Computed values

CuPt-type In<sub>0.5</sub>Ga<sub>0.5</sub>As | PBEsol | cell volume per atom: 25.5 A^3/atom
cubic double perovskite MoZnSr<sub>2</sub>O<sub>6</sub> | PBEsol | cell volume per atom: 12.4 A^3/atom; vs lab value: MoZnSr2O6 (I4/m): volume = 12.46 Å³/atom (diffraction)
Cs2Sn2Cl3Br3 (P-4m2) | PBE+D3 | cell volume per atom: 37.1 A^3/atom
ZrHf<sub>2</sub>S<sub>6</sub> (No. 71) | PBEsol | cell volume per atom: 19.5 A^3/atom
Li6CS (P-6m2), +1.5% biaxial strain in the (0001) plane | AM05 | cell volume per atom: 12.6 A^3/atom
NiRu<sub>2</sub>Si<sub>6</sub> (No. 139) | PBEsol | cell volume per atom: 14.2 A^3/atom
Ni<sub>3</sub>RuSi<sub>4</sub> (No. 6) | PBEsol | cell volume per atom: 12.2 A^3/atom
wurtzite ZnSe | PBE+D3(BJ) | cell volume per atom: 22.9 A^3/atom; vs lab value: volume = 22.39 Å³/atom (diffraction)
Pb<sub>3</sub>SSe<sub>2</sub> (No. 164) | PBE | cell volume per atom: 29.2 A^3/atom
GaSnSbS<sub>4</sub> (No. 119) | PBEsol | cell volume per atom: 21.8 A^3/atom
ReW (No. 65), +1% isotropic strain within the (100) plane | r²SCAN | cell volume per atom: 15.5 A^3/atom
SiS<sub>2</sub> (No. 136) | MACE-MPA-0 (machine-learned potential) (remark: doubtful: it relaxed to a cell whose proportions differ from the given one's by over 8%) | cell volume per atom: 18.9 A^3/atom; vs lab value: SiS2 (I-42d): volume = 21.34 Å³/atom (diffraction)
ordered Sc<sub>0.6</sub>In<sub>0.4</sub>N (No. 166) | MACE-MPA-0 (machine-learned potential) | cell volume per atom: 12.0 A^3/atom
Al3BAs4 (P-43m) | PET-OMat-S (machine-learned potential) | cell volume per atom: 21.0 A^3/atom
AlNi<sub>2</sub>W (No. 225) | PBEsol | cell volume per atom: 12.5 A^3/atom
Ba2SrTi3O9 (Pm) | PBEsol | cell volume per atom: 12.4 A^3/atom
ordered Sn<sub>0.125</sub>Si<sub>0.875</sub> (No. 215), +0.5% isotropic strain within the (001) plane | PBE | cell volume per atom: 22.3 A^3/atom
tetragonal Ruddlesden-Popper Hf<sub>2</sub>Sr<sub>3</sub>O<sub>7</sub> (No. 139) | SevenNet-l3i5 (machine-learned potential) | cell volume per atom: 15.0 A^3/atom
L21 SnCoCu<sub>2</sub>, pressure: 4 GPa | r²SCAN (remark: doubtful: the run may have ended in a false, metastable or unconverged electronic or spin state) | cell volume per atom: 13.3 A^3/atom
AgAuPt<sub>2</sub> (No. 10) | MACE-MPA-0 (machine-learned potential) | cell volume per atom: 16.5 A^3/atom
HfTiCN (No. 160) | PBE | cell volume per atom: 11.0 A^3/atom
Ni<sub>2</sub>PdGeSi<sub>2</sub> (No. 99), pressure: 4 GPa | PET-OMAD-S (machine-learned potential) | cell volume per atom: 12.4 A^3/atom
YSc2Al3N6 (P3m1) | PBEsol | cell volume per atom: 10.3 A^3/atom
Al<sub>5</sub>AuW<sub>2</sub> (No. 123), pressure: 15 GPa | LDA | cell volume per atom: 13.9 A^3/atom
CoMnP (No. 62), -0.5% isotropic strain within the (100) plane | PET-OMat-S (machine-learned potential) | cell volume per atom: 11.2 A^3/atom; vs lab value: unstrained CoMnP (Pnma): volume = 11.64 Å³/atom (diffraction)
InAl<sub>5</sub>As<sub>6</sub> (No. 8) | MACE-MPA-0 (machine-learned potential) | cell volume per atom: 24.2 A^3/atom
ordered Sn<sub>0.5</sub>Ge<sub>0.5</sub> (No. 53) | PBEsol | cell volume per atom: 28.4 A^3/atom
VTiO<sub>3</sub> (No. 148) | PET-OMat-S (machine-learned potential) | cell volume per atom: 11.0 A^3/atom
AuHf<sub>2</sub> (No. 139) | PBEsol | cell volume per atom: 19.7 A^3/atom; vs lab value: volume = 20.19 Å³/atom (diffraction)
Ga<sub>5</sub>N<sub>2</sub>As<sub>3</sub> (No. 5), -3% isotropic strain within the (100) plane | r²SCAN | cell volume per atom: 16.9 A^3/atom
D022 Al<sub>3</sub>Ti (No. 139), pressure: 3 GPa | LDA | cell volume per atom: 14.8 A^3/atom
ordered Hg<sub>0.5</sub>Zn<sub>0.5</sub>S<sub>0.5</sub>Te<sub>0.5</sub> (No. 160) | PBEsol | cell volume per atom: 26.5 A^3/atom